Simulation summary

PBEsol+U gives the (111) surface of Cu2O in Pn-3m (7.3 Å film) (remark: doubtful: it includes the strain energy of another functional's geometry) a surface formation energy of 1.0 J/m².

PBE0@PBE predicts that Al1 B1 N2(112̄0) in P3m1 (slab thickness = 5.7 Å) has a theoretical min. direct gap of 4.442 eV.

DFT-PBE predicts that a molybdenum substitutional on niobium in C2 Nb1 Si1 Ta2 in I4mm (substituted fraction x = 1/5) has a substitution energy of 0.8 eV.

DFT (LDA) predicts that zinc-blende CdTe in F-43m has a theoretical electronic band gap of 0.6 eV. Experiment gives it a band gap of 1.56 eV (bulk).

r2SCAN+rVV10 gives a sheet of Bi1 Sb1 Te3 in R3m (1L) (remark: doubtful: it includes the strain energy of another functional's geometry) a formation energy of -0.1 eV/atom.

PBE0@PBE predicts that the neutral zirconium vacancy in a sheet of I1 P1 Zr1 (36-site supercell) (remark: doubtful) has an electron affinity χ of 4.3 eV.

DFT-PBE predicts that a (11-20) film of ordered In₀.₅Ga₀.₅Sb (thickness t ≈ 9 Å) has an electron affinity χ of 3.8 eV.

PET-MAD-S 1.6+D3(BJ) (machine-learned potential) predicts that antimony sulfide in Pnma has an atomic volume of 25 Å^3/atom. Experimentally, Sb2S3 (Pnma) has a volume of 24.38 Å³/atom (293 K, diffraction).

DFT (LDA) predicts that a sheet of ordered Sn₀.₅Ge₀.₅Se₂ in C2/m (3-layer) has an electron affinity χ of 5.9 eV.

DFT-PBEsol gives the neutral silicon vacancy (site 2 of 4) in Ge1 Hf1 N8 Si4 in Pm (42-site supercell) an avg. 1NN radial relaxation around the defect (+ outward, − inward) of 0.104 Å and a maximum host-atom displacement of 0.233 Å.

rev-vdW-DF2 gives a sheet of PbGeCTe in P3m1 (1 layer) a density of states within about 0.2 eV of the Fermi energy of 0.236 states/eV per atom.

r2SCAN+rVV10 predicts that calcium orthoplumbate in Pbam has an atomic volume of 14 Å^3/atom. In the lab, Ca2PbO4 (Pbam) shows a volume of 13.73 Å³/atom (diffraction).